| formula | space group | system | functional | remark | result | measured |
|---|---|---|---|---|---|---|
| face-centered cubic ruthenium | - | - | LDA | - | bulk modulus 358 GPa | Ru (P63/mmc): bulk modulus 320.8 GPa (298 K, isothermal) |
| hexagonal nickel antimonide | - | - | MACE-MPA-0 (machine-learned potential) | - | lowest optical phonon at the zone centre (negative if imaginary) 120.9 cm⁻¹ | - |
| CoFe | Cmmm | - | PBE | - | magnetic moment 2.16 μB/atom | CoFe (Pm-3m): saturation moment per atom 2.4 μB (nearly complete atomic order) |
| TaNbCo4 | F-43m | +2% uniaxial strain along [001] | LDA | - | magnetic moment 0.00 μB/atom | - |
| Sb2Te3 | - | sheet | HSE06 | - | ionization potential 5.17 eV | - |
| In4Se3S | Cm, no. 8 | - | PET-OMat-S+D3(BJ) (machine-learned potential) | - | volume 28.5 Å³/atom | - |
| Ge2BiSbTe5 | Cm, no. 8 | biaxially strained by -1.5% in the (001) plane | PBEsol | - | volume 29.8 Å³/atom | - |
| ideal beta-cristobalite germania | Fd-3m, no. 227 | biaxially strained by -1% in the (110) plane | AM05 | - | calculated smallest direct gap 2.223 eV | unstrained GeO2 (rutile, P42/mnm): band gap 4.68 eV (10 K, optical absorption) |
| InAl4As3Sb2 | R3m, no. 160 | - | PBE | - | hole mass (harmonic mean over directions) 0.199 m_e | - |
| Bi2OSe2 | P4/nmm, no. 129 | - | r²SCAN+D3(BJ) | - | calculated smallest direct gap 0.967 eV | - |
| KCdSb | P4/nmm | -1% biaxial strain in the (001) plane | LDA | - | calculated band gap 0.00 eV | - |
| zinc-blende SiGe | F-43m, no. 216 | biaxially strained by +3.6% in the (110) plane | PBE | - | volume 23.4 Å³/atom | - |
| Pb2TeS | R-3m | - | PET-MAD-S 1.6 (machine-learned potential) | - | formation energy -0.59 eV/atom | - |
| TiVSi2 | Pmm2, no. 25 | biaxially strained by +2.4% in the (010) plane | TPSS | - | density of states within about 0.4 eV of the Fermi level 0.689 states/eV per atom | - |
| Ta3VO10 | Pm, no. 6 | biaxially strained by +1.5% in the (100) plane | r2SCAN | - | calculated smallest direct gap 1.809 eV | - |
| Mn3InC | Pm-3m, no. 221 | FM spin arrangement | PBEsol | - | density of states within about 0.4 eV of the Fermi level 0.924 states/eV per atom; spin polarisation near the Fermi level -29.18 %; largest spin moment on one atom 1.431 μB | - |
| Al2PAs | R3m, no. 160 | -0.5% strain applied along the [0001] axis | PBEsol | - | lowest optical phonon at the zone centre (negative if imaginary) 84.62 cm⁻¹; mean electronic relative permittivity 8.927 | - |
| AgCuSn | P3m1, no. 156 | - | PBEsol | - | density 9.047 g/cm³; mean distance to the nearest neighbour 2.684 Å; lattice constant a 3.083 Å; lattice constant c 6.471 Å; mean distance from the Sn site to its 12 nearest neighbours 2.976 Å | - |
| Na2OsO4 | P-62m, no. 189 | -3.6% (0001) biaxial strain, out-of-plane dimension fixed | PBE | doubtful: the gap is so narrow that the bands may be inverted | hole mass (harmonic mean over directions) 1.441 m_e | - |
| InScSTe2 | - | sheet, -2% biaxial strain in its plane | PET-OMat-S (machine-learned potential) | - | energy relative to the unstrained cell 5.838 meV/atom; mean in-plane stress, positive in tension -1.621 N/m | - |
| AuCu2Co | F-43m | - | SevenNet-l3i5 (machine-learned potential) | - | formation energy 0.18 eV/atom | - |
| GeSi2N4 | R3m | +2.4% biaxial strain in the (11-20) plane | LDA | - | mean in-plane stress, positive in tension 15.81 GPa | - |
| SnGeO4 | Cmmm | +1.2% uniaxial strain along [010] | HSE06@PBE | - | calculated smallest direct gap 2.744 eV | - |
| Nb2CoB2 | P4/mnc, no. 128 | - | PBE | - | magnetic moment 0.30 μB/atom | - |